Computed values

ZnTe (F-43m), (110) surface by r2SCAN+rVV10 -> semilocal electron affinity 3.56 eV, semilocal ionisation energy 5.37 eV; vs observed: ionisation energy 5.76 eV ((110) face); ZnTe (F-43m): electron affinity 3.5 eV (300 K)
NaY(SO4)2 (C2/m), (10-1) surface by r2SCAN+rVV10 (remark: about 1.5 eV less on a face of like energy) -> semilocal electron affinity 2.21 eV, semilocal ionisation energy 7.97 eV
GeSiSe$_3$ (C2/m), (001)-oriented surface by r2SCAN+rVV10 -> semilocal electron affinity 4.11 eV, semilocal ionisation energy 5.11 eV
bismuthyl nitrate (Aem2), (100)-oriented surface by r2SCAN+rVV10 -> semilocal electron affinity 5.15 eV, semilocal ionisation energy 8.50 eV
LiNbO3-type zinc metastannate, (11$\bar{2}$0)-oriented surface by r2SCAN+rVV10 -> semilocal electron affinity 5.78 eV, semilocal ionisation energy 7.80 eV
antifluorite Mg2Ge (Fm-3m), (111) surface by DFT-r2SCAN -> semilocal electron affinity 2.79 eV, semilocal ionisation energy 3.23 eV